## hexagonal strontium monoxide (SrO) [P6$_{3}$/mmc]
r2SCAN meta-GGA results
volume: 17.1 Å^3/atom
experimental value: SrO (Fm-3m): volume = 17.01 Å³/atom (diffraction)